Q: What does WC give for the (100) surface of tetragonal BaNi2As2 (I4/mmm) (8.2 Å film)?
A: The calculated bandgap energy is 0.00 eV.
Experiment gives bulk BaNi2As2 (I4/mmm) a band gap of 0 eV (metallic, no gap).

Task: estimate the PBEsol result for ordered TiSi0.5Ge0.5 (010) (P21/m, No. 11) (9.1 Å thick film).
Answer: calculated bandgap energy 0.00 eV

Task: estimate the HSE06 result for CdZn2SSe2 (11-20) (P3m1, No. 156) (10.1 Å thick film).
Answer: calculated bandgap energy 2.79 eV

Q: What does r²SCAN+D3(BJ) give for a sheet of Janus SnSSe (P3m1) (2 layers)?
A: The calculated bandgap energy is 1.10 eV.
In experiments on SnSSe (alloy, P-3m1), the band gap is 1.59 eV (nanostructure, diffuse reflectance).